Simulation summary

According to DFT (r2SCAN), Ni9RuGa2 (P4/mmm, No. 123) has a logarithmic derivative of the magnetic moment with respect to volume of 1.36 and a bulk modulus B of 207 GPa.

According to DFT (r2SCAN), Ti2Pt3Zn (C2/m) has a logarithmic derivative of the magnetic moment with respect to volume of 0.87 and a bulk modulus B of 209 GPa.

At the DFT (r2SCAN) level, TiTaPd2 (P4/mmm, No. 123) shows a logarithmic derivative of the magnetic moment with respect to volume of 1.11 and a bulk modulus B of 192 GPa.

According to DFT (r2SCAN), TiV6Ga (Amm2, No. 38) has a logarithmic derivative of the magnetic moment with respect to volume of 3.89 and a bulk modulus B of 135 GPa.

At the DFT (r2SCAN) level, YMgZr2Ir4 (R-3m, No. 166) shows a logarithmic derivative of the magnetic moment with respect to volume of 3.59 and a bulk modulus B of 176 GPa.

At the DFT (r2SCAN) level, FeCo4Ni4 (I4/mmm, No. 139) shows a logarithmic derivative of the magnetic moment with respect to volume of 0.42 and a bulk modulus B of 218 GPa.

At the r²SCAN+rVV10 level, La7GeP5 (Cmcm, No. 63) shows a logarithmic derivative of the magnetic moment with respect to volume of 1.25 and a bulk modulus B of 66.4 GPa.

At the DFT (r2SCAN) level, Zr6NiZn2 (P-62m) shows a logarithmic derivative of the magnetic moment with respect to volume of 3.24 and a bulk modulus B of 104 GPa.

At the DFT (r2SCAN) level, NiRh4Ir4 (I4/mmm, No. 139) shows a logarithmic derivative of the magnetic moment with respect to volume of 16.7 and a bulk modulus B of 309 GPa.

At the DFT (r2SCAN) level, Sc10Al3Sb3 (P-62m) shows a logarithmic derivative of the magnetic moment with respect to volume of 7.17 and a bulk modulus B of 75.8 GPa.

According to DFT (r2SCAN), Mn3Co (Cmcm, No. 63) has a logarithmic derivative of the magnetic moment with respect to volume of 0.70 and a bulk modulus B of 112 GPa.

According to DFT (r2SCAN), HfTi2SnC (P4/mmm) has a logarithmic derivative of the magnetic moment with respect to volume of 3.09 and a bulk modulus B of 150 GPa.

Measurements on Fe2Ni (alloy, Fm-3m) find a bulk modulus of 101.6 GPa (298 K, adiabatic). At the DFT (r2SCAN) level, Fe2Ni (Cmcm) shows a logarithmic derivative of the magnetic moment with respect to volume of 0.41 and a bulk modulus B of 185 GPa.

At the DFT (r2SCAN) level, Sc4ZrO (C2/c, No. 15) shows a logarithmic derivative of the magnetic moment with respect to volume of 0.72 and a bulk modulus B of 83.8 GPa.

At the DFT (r2SCAN) level, MnFePd6 (P4/mmm, No. 123) shows a logarithmic derivative of the magnetic moment with respect to volume of 0.18 and a bulk modulus B of 174 GPa.

At the DFT (r2SCAN) level, MnRhPtZn (F-43m) shows a logarithmic derivative of the magnetic moment with respect to volume of 0.39 and a bulk modulus B of 187 GPa.